Simulation summary

Formula & Symmetry & System & Functional & Remark & Result & experimental value \\
\hline
monoclinic NiP2 & C2/c & +1.6% biaxial strain in the (100) plane & DFT-LDA & without LO-TO splitting & highest zone-center phonon 447 cm⁻¹ & - \\
RuSi & P63/mmc & starting model isostructural with NiAs & SCAN & - & theoretical band gap 0.00 eV & RuSi (P213): band gap = 0.31 eV (activated resistivity) \\
Sc3YB2N6 & Cm & - & DFT-LDA & doubtful: it includes the strain energy of another functional's geometry & formation energy -1.49 eV per atom & - \\
ordered Na0.5Li0.5Se & P-3m1 & - & GGA-PBEsol & doubtful: the gap is so narrow that the bands may be inverted & hole mass (harmonic mean over directions) 0.941 m_e & - \\
CoNiAl2 & P4/mmm & - & EAM (force field) & - & volume 11.6 Å³ per atom & - \\
BiSbS3 & C2/m & at the lattice parameters of BiSbSe3 & DFT-LDA & - & theoretical band gap 0.69 eV & - \\
Sn2Zn2Se3Te & P4/mmm & - & GGA-PBEsol & - & volume 23.5 Å³ per atom & - \\
Hg2ZnTe3 & C2 & - & GGA-PBE & doubtful & mean electronic relative permittivity 12.94; long-wavelength refractive index (mean over directions) 3.597 & - \\
Ga5AlN6 & Cm & biaxially strained by +3% in the (100) plane & HSE06@PBE & - & theoretical smallest direct gap 2.735 eV & - \\
LuSc2N3 & Immm & +1.6% axial strain in the [001] direction & MACE-MPA-0 (machine-learned potential) & - & volume 12.3 Å³ per atom & - \\
CuAl2-type Zr2Fe & - & [001], [110] shear strain component = +3.38% & MS2 & - & theoretical band gap 0.00 eV & unstrained Zr2Fe (C16, I4/mcm): band gap = 0 eV (a metal, no gap) \\
Cu2InAlO4 & P-3m1 & - & r2SCAN+rVV10 & - & elastic constant C33 478.2 GPa; elastic constant C44 26.15 GPa; Poisson's ratio (Hill average) 0.354; longitudinal speed of sound in a polycrystal 6.237 km/s; transverse speed of sound in a polycrystal 2.966 km/s; elastic Debye temperature 438.3 K & - \\
thortveitite (Sc2Si2O7) & C2/m & +3% biaxial strain in the (001) plane, other dimensions held & DFT-LDA & - & electron effective mass 2.13 electron masses & - \\
CaMgTa2N4 & I-4m2 & biaxially strained by -2.25% in the (001) plane & GGA-PBE & - & density of states within about 0.2 eV of the Fermi level 0.251 states/eV per atom; energy relative to the unstrained cell 21.85 meV/atom; mean in-plane stress, positive in tension -14.42 GPa & - \\
CdCu4S5 & R3m & - & GGA-PBEsol & - & theoretical band gap 0.00 eV & - \\
perovskite RbMnF3 & Pm-3m & biaxially strained by -1% in the (001) plane & GGA-PBEsol & - & volume 14.7 Å³ per atom & - \\